DFT results

an orthorhombic titanium monosilicide(010) slab [Cmmm, orthorhombic] (12.5 Å thick film) was studied in LDA, where its work function equals 3.84 eV.
Within PBEsol, a (100) thin film of AgCuIn4 (approximately 10 Å thick, with Al on the outermost In sites) is found to have a work function of 4.19 eV.
Within r2SCAN, a D022 vanadium trialuminide(100) slab (7.5 Å thick film) (remark: doubtful) is found to have a work function of 4.58 eV.
Within AM05, an orthorhombic YAlSi(100) slab [Cmcm, orthorhombic] (8.0 Å thick film) is found to have a work function of 3.21 eV.
A (10-10) thin film of PtSb (approximately 11 Å thick, with Sn on the outermost Sb sites) was studied in revPBE, where its work function equals 4.04 eV.
an orthorhombic HfTa2C3(001) slab [Immm, orthorhombic] (14.4 Å thick film) was studied in r²SCAN+rVV10, where its work function equals 4.26 eV.
Within WC, a bcc tungsten(110) slab (6.7 Å thick film) is found to have a work function of 4.92 eV. In the lab, it shows a work function of 5.25 eV ((110) face, clean surface).
an orthorhombic nickel germanide(001) slab (8.8 Å thick film) was studied in PBEsol, where its work function equals 4.57 eV.
Within r2SCAN, a L12 PtAu3(111) slab (4.7 Å thick film) is found to have a work function of 5.53 eV.
Within PBE, the (110) surface of B2 NiAl [Pm-3m] (6.1 Å film) is found to have a work function of 4.73 eV. As measured, it has a work function of 4.8 eV (single crystal, (110) face).
The (001) surface of BaSi [Cmcm] (6.2 Å film) was studied in PBE, where its work function equals 2.65 eV.
Within LDA, a two-dimensional structure of trigonal HfSeTe [P3m1, trigonal] (N = 2 layers) (remark: doubtful) is found to have a work function of 5.03 eV.